Computed values

| compound | symmetry | case | method | atomic volume [Å3/atom] | experimental value |
|---|---|---|---|---|---|
| PtAg5 | P-62m | - | EAM (force field) | 16 | - |
| Co6InSb | P4/mmm | - | r²SCAN | 13 | - |
| CuAl2-type AgIn2 | - | - | r²SCAN+SOC | 22 | volume = 22.17 Å³/atom (diffraction) |
| PdSe2 | Pa-3 | under uniaxial strain of +2% in the [010] direction | GGA-PBEsol | 19 | unstrained PdSe2 (Pbca): volume = 21.20 Å³/atom (diffraction) |
| TaNb2Si6 | C222 | - | r²SCAN+rVV10 | 14 | - |
| PbTiTeO6 | P-6c2 | - | r²SCAN | 14 | - |
| ilmenite-type LiNbO3 | R-3 | +0.75% uniaxial strain along [1-100] | PET-OMat-S (machine-learned potential) | 12 | unstrained LiNbO3 (R-3): volume = 11.26 Å³/atom (diffraction) |
| Sn3Pb | I-42d | - | r²SCAN | 29 | - |